[DFT (PBE)] Sn2ZnCdO6 (space group R3), in the CdZnGe2O6 lattice: calculated smallest direct gap = 1.628 eV
[PET-MAD-S 1.6 (machine-learned potential)] InPdLa (space group P-62m): volume = 24 Å³ per atom
[rev-vdW-DF2] SnCu2ZnO4 (space group P4mm), at 4.5 GPa: volume = 12 Å³ per atom
[DFT (PBEsol)] Bi2Mn2Ba (space group I4/mmm), +3.6% biaxial strain parallel to (100): largest spin moment on one atom = 3.766 μB, energy relative to the unstrained cell = 15.68 meV/atom, mean in-plane stress, positive in tension = 2.573 GPa [expt.: unstrained Bi2Mn2Ba (ThCr2Si2-type, I4/mmm): ordered moment 3.83 μB (single crystal, for Mn, 4 K, single-crystal neutron diffraction)]
[DFT-LDA] Sn4C3Ge (space group P3m1), at 8 GPa: volume = 17 Å³ per atom
[PET-OMat-S (machine-learned potential)] PtIr3GeSi3 (space group Pm): shear modulus (Hill average) = 79.44 GPa, Young's modulus (Hill average) = 209.2 GPa
[DFT (PBEsol)] Cu4GaTaO8 (space group I-4m2): energy of formation = -1.2 eV per atom
[PET-MAD-S 1.6 (machine-learned potential)] Ti11MgSi8 (space group P4/m): volume = 15 Å³ per atom
[rSCAN] GeSiO4 (space group I-4) (remark: doubtful: it includes the strain energy of another functional's geometry): energy of formation = -2.4 eV per atom
[DFT (PBE)] gadolinium orthogallate (GdGaO3) (space group R-3c): largest spin moment on one atom = 6.780 μB
[PW91] strontium thioindate (SrIn2S4) (space group Cccm): hole mass (harmonic mean over directions) = 0.885 m_e
[DFT (PBE)] Ta2NbCN2 (space group Pm), -1.5% biaxial strain in the (100) plane: density of states within about 0.2 eV of the Fermi level = 0.225 states/eV per atom, energy relative to the unstrained cell = 9.802 meV/atom, mean in-plane stress, positive in tension = -9.085 GPa